First-principles data

Within DFT-LDA, a two-dimensional structure of Mo1 Te2 is found to have a theoretical smallest direct gap of 1.058 eV.
Within GGA-PBEsol, In1 N1 ((0001) biaxial strain, ε∥ = +1.6%, ε⊥ = 0) (remark: doubtful: the gap is so narrow that the bands may be crossed or inverted) is found to have a theoretical smallest direct gap of 0.025 eV. In experiments on unstrained In1 N1 (P63mc), the band gap is 0.68 eV (300 K, direct).
Within HSE06@PBE, Nb1 O5 Ta1 (No. 6) (uniaxially strained by +1% along [100]) is found to have a theoretical smallest direct gap of 4.373 eV.
O6 Pt3 Zn1 (No. 65) (uniaxially strained by +0.5% along [100]) was studied in HSE06@PBE, where its theoretical smallest direct gap equals 1.352 eV.
β-LiGaO2 (uniaxially strained by -1% along [010]) was studied in HSE06@PBE, where its theoretical smallest direct gap equals 5.043 eV. When unstrained LiGaO2 (orthorhombic, Pna21) is measured, the band gap is 5.6 eV.
arsenopyrite FeAsS (+4.5% [100]/[010] shear strain) was studied in HSE06 hybrid DFT, where its theoretical smallest direct gap equals 1.769 eV. Experimentally, unstrained FeAsS (P21/c) has a band gap of 0.78 eV.
Within HSEsol, ordered PbZr0.5Ti0.5O3 (No. 107) (ε_biax = -2% in the (100) plane) is found to have a theoretical smallest direct gap of 3.556 eV.
Within r2SCAN meta-GGA, ordered Sn0.125Si0.875C (No. 8) (P = 6 GPa) is found to have a theoretical smallest direct gap of 1.997 eV.
A two-dimensional structure of Mo3 S5 Te1 (biaxially strained in plane by +1%) was studied in GGA-PBE, where its theoretical smallest direct gap equals 1.343 eV.
In3GaAl2N6 (P3m1) (-1.2% biaxial strain in the (11-20) plane) was studied in HSE06@PBE, where its theoretical smallest direct gap equals 1.696 eV.
Within r²SCAN+D3(BJ)-ATM, ordered Al0.5Ga0.5VSe4 (No. 5) (ε_biax = -1.5% in the (001) plane) is found to have a theoretical smallest direct gap of 0.339 eV.
Within HSE06 hybrid DFT, O2-LiCoO2 (P63mc) (-2.25% biaxial strain in the (0001) plane) is found to have a theoretical smallest direct gap of 4.233 eV.
Within PBE0, C1 Si11 (No. 146) is found to have a theoretical smallest direct gap of 2.049 eV.
Within HSE06@PBE, Ge1 Hf1 O4 (No. 65) is found to have a theoretical smallest direct gap of 3.559 eV.
KH2PO3S (Cm) (+1% biaxial strain in the (010) plane) was studied in GW (G0W0 from PBE), where its theoretical smallest direct gap equals 7.387 eV.
C2 Si1 Ti1 (No. 186) (uniaxially strained by -4.5% along [1-100]) was studied in HSE06 hybrid DFT, where its theoretical smallest direct gap equals 1.595 eV.
Within HSE06@PBE, Ga1 N1 (ε_biax = -1.5% in the (0001) plane) is found to have a theoretical smallest direct gap of 3.302 eV. Experimentally, unstrained Ga1 N1 (wurtzite, P63mc) has a band gap of 3.4 eV (at Γ).
Within GW (G0W0 from PBE), ordered In0.5Al0.5N (No. 156) is found to have a theoretical smallest direct gap of 1.234 eV. Measurements on In0.5Al0.5N (alloy, wurtzite, P63mc) find an optical gap of 2.56 eV (film, sputtered on sapphire, degenerate n-type 10^20-10^21 cm-3, Burstein-Moss shifted).
Sn2HfTiO6 (Fm-3m) (on the lattice of Pb2HfTiO6) was studied in GGA-PBEsol, where its theoretical smallest direct gap equals 1.718 eV.
ordered Mg0.5Zn0.5Rh2O4 (No. 216) was studied in HSE06@PBE, where its theoretical smallest direct gap equals 2.647 eV.
ordered PbZr0.5Hf0.5O3 (No. 38) was studied in GGA-PBEsol, where its theoretical smallest direct gap equals 2.771 eV.
A two-dimensional structure of Ag1 Bi1 P2 Te6 was studied in PW91, where its theoretical smallest direct gap equals 0.662 eV.
Within WC, Ag1 Cu2 I3 (No. 119) is found to have a theoretical smallest direct gap of 1.021 eV.
Mg5 O6 Zn1 (No. 38) was studied in r2SCAN meta-GGA, where its theoretical smallest direct gap equals 3.678 eV.
ordered Ge0.25Si0.75O2 (No. 5) (+2.4% [010] uniaxial strain, lateral dimensions fixed) was studied in HSE06@PBE, where its theoretical smallest direct gap equals 6.698 eV.
As1 In1 was studied in HSE06 hybrid DFT, where its theoretical smallest direct gap equals 0.367 eV. As measured, it has a band gap of 0.35 eV (298 K).
In2 N2 S2 Zr1 (No. 187) (P = 8 GPa) was studied in HSE06 hybrid DFT, where its theoretical smallest direct gap equals 0.302 eV.
Nb1 O4 Sc1 (No. 115) (P = 6 GPa) was studied in GGA-PBE, where its theoretical smallest direct gap equals 2.299 eV. When Nb1 O4 Sc1 (monoclinic wolframite-type, P2/c) at ambient pressure is measured, the band gap is 4.8 eV (powder, UV-vis diffuse reflectance).
ordered Sc0.5In0.5N (No. 12) (ε_biax = -2.25% in the (001) plane) was studied in DFT-LDA, where its theoretical smallest direct gap equals 1.493 eV.
ordered ZrSnS3.5Se0.5 (No. 156) (P = 0.5 GPa) was studied in PBE+D3(BJ), where its theoretical smallest direct gap equals 1.045 eV.
S (No. 154) (P = 1.5 GPa) was studied in SCAN, where its theoretical smallest direct gap equals 2.288 eV.
GaAl3N4 (Cm) was studied in r2SCAN meta-GGA, where its theoretical smallest direct gap equals 4.121 eV. In the lab, GaAl3N4 (alloy, P63mc) shows a band gap of 5.2 eV (film, doped, 295 K, photoluminescence).